DFT results

r²SCAN+rVV10 gives half-Heusler ZrNiSn a bulk modulus of 136 GPa.
DFT-r2SCAN gives Er3Ag2Ga9(1 2 3) surface (space group Immm, orthorhombic) a surface energy of 0.9 J/m2.
DFT-r2SCAN gives Tm2SiO5 (space group P21/c) an energy of formation of -3.7 eV/atom.
DFT-HSE06 predicts that brannerite-type ThTi2O6 has a computed least direct gap of 4.94 eV.
DFT-r2SCAN gives LiAlGeTe4 (space group I-4, tetragonal) a density of 4.46 g/cm³, an energy above competing phases of 18 meV/atom and a cohesive energy of 3.08 eV/atom.
phonons alone in r²SCAN, at 300 K predicts that La5Ni4Cu2In11 (space group Cmmm) has a mean free path of electrons at 300 K in r2SCAN, with any correction for spin-orbit coupling of 4.8 nm and a phonon-limited resistivity at 300 K in r2SCAN, with any correction for spin-orbit coupling of 87.35 μΩ cm.
DFT-r2SCAN predicts that BaPdGa(1 0 1) surface (space group Pnma, orthorhombic) has a work function of 2.4 eV.
r²SCAN+rVV10 gives La2AlTe (space group Cmcm) (remark: the magnetic order is undecided) a net moment of 0.1 μB/atom.
DFT-HSE06 gives NdSiS3 (space group P21/c, monoclinic) (remark: 4f levels left out) a computed least direct gap of 3.24 eV and a computed band gap with spin-orbit coupling of 3.01 eV.
r²SCAN with the gap of HSE06, with independent particles predicts that Ho6PuO12 (space group R-3) has a film's extinction coefficient k at 248 nm of 0.35 and a film's refractive index n at 248 nm of 2.25.
r²SCAN+rVV10 gives La3TiO (space group Pm-3m, cubic) a density of 6.19 g/cm³, an energy above competing phases of 132 meV/atom, a cohesive energy of 5.21 eV/atom and a states at Fermi level of 0.71 per eV per atom.
DFT-r2SCAN predicts that Sc4CO(0 0 1) surface (space group Imma, orthorhombic) has a surface energy of 1.3 J/m2.
r²SCAN+rVV10 gives Sn4Te3S (space group Pmn21) an energy of formation of -0.3 eV/atom.
r²SCAN, with independent particles gives TiS5 (space group Cmcm) a film's extinction coefficient k at 365 nm of 1.54 and a film's refractive index n at 365 nm of 2.50.
DFT-r2SCAN gives MgRh2P(0 2 1) surface (space group Cmcm, orthorhombic) a surface energy of 1.3 J/m2.
DFT-r2SCAN predicts that the (311) surface of Heusler Co2FeSn (space group Fm-3m) has a work function of 4.2 eV.
DFT-r2SCAN gives CaAu4Al2 (space group I4/mmm, tetragonal) an energy of formation of -0.6 eV/atom.
DFT-PBEsol gives Ti4NbN4 (space group I4/m, tetragonal) an energy of formation of -1.7 eV/atom.
DFT-r2SCAN predicts that Cu2ZnSiTe2S2 (space group P1, triclinic) has a volume of 22 Å³/atom.
r²SCAN+rVV10 gives SnS2O6F2 (space group P21/c, monoclinic) a volume of 14 Å³/atom. As measured, it has a volume of 14.92 Å³/atom (diffraction).
DFT-r2SCAN gives RbY3S4 (space group R-3m) a shear modulus of 36 GPa and a Young's modulus of 92 GPa.
DFT-PBEsol predicts that LaRh3B2 (space group P6/mmm, hexagonal) has a phonon-limited resistivity at 300 K along the best direction of 13.77 μΩ cm, a ratio of the highest to the lowest resistivity by direction of 4.32, a phonon-limited resistivity at 77 K by Ziman's formula of 4.79 μΩ cm, a rise of the phonon-limited resistivity with temperature at 300 K of 0.375 % per K, a Drude lifetime of the electrons at 300 K of 6.6 fs and a plasma energy in PBEsol of 5.14 eV.
Meep, on r²SCAN gives Cu3AsTe4 (space group I-42m) a wire-grid extinction ratio at 193 nm of 19.5 dB and a wire-grid transmittance at 193 nm of 29 %.
r²SCAN, for the best-conducting or the mean polarisation predicts that Sr2Zn7Al (space group P-4m2, tetragonal) has an energy of the lowest plasmon for the best-conducting or the mean polarisation of 11.07 eV.
strained cells' levels (r²SCAN, without spin-orbit coupling) gives PS2 (space group P21, monoclinic) an electrons' deformation potential of 1.6 eV.
the Boltzmann equation for a metal (r²SCAN, scaled by Ziman's formula, with PBEsol's spin-orbit correction) gives La2Te (space group I4/mmm) a phonon-limited resistivity at 77 K by Ziman's formula in r2SCAN, with any correction for spin-orbit coupling of 14.86 μΩ cm.
G₀W₀@r²SCAN, before the exciton gives TlThF5 (space group P21/c, monoclinic) a computed band gap by G0W0, before the exciton of 7.73 eV.
DFT-r2SCAN predicts that Na3CuO2 (space group P42/mnm, tetragonal) has a static permittivity of 7.
r²SCAN+rVV10 predicts that BaCaBi (space group P4/nmm) has a computed band gap of 0.0 eV.
DFT-PBEsol predicts that Ti2Rh6H (space group Fm-3m, cubic) has a phonon-limited resistivity at 300 K along the best direction of 9.43 μΩ cm, a ratio of the highest to the lowest resistivity by direction of 1.00, a phonon-limited resistivity at 77 K by Ziman's formula of 1.15 μΩ cm, a rise of the phonon-limited resistivity with temperature at 300 K of 0.380 % per K, a Drude lifetime of the electrons at 300 K of 16.0 fs and a plasma energy in PBEsol of 5.69 eV.
DFT-r2SCAN gives Y3Au3Sb4(1 1 0) surface (space group I-43d, cubic) a surface energy of 1.0 J/m2.
DFT-r2SCAN gives FeCo6 (space group C2/m, monoclinic) a computed band gap of 0.0 eV.